Calculated properties

Task: estimate the PBEsol result for the (010) facet of Nb2O8VW (space group No. 35) (film thickness 6.8 Å) (remark: not the ground state; doubtful).
Answer: magnetic moment 0.2 μB per atom

Experimentally, CuO2Sc (P63/mmc) has a volume of 12.79 Å³/atom (300 K, diffraction).
Task: estimate the r2SCAN result for 2H-CuO2Sc.
Answer: mean atomic volume 13 Å3/atom

Task: estimate the r2SCAN+D3(BJ) result for Ge2Na6Zn (space group No. 12) (remark: doubtful: it includes the strain energy of another functional's geometry).
Answer: formation energy from the elements -0.2 eV per atom

Q: What does GW (G0W0@PBE) give for H4K2NP (space group No. 6)?
A: The theoretical band gap Eg is 4.1 eV.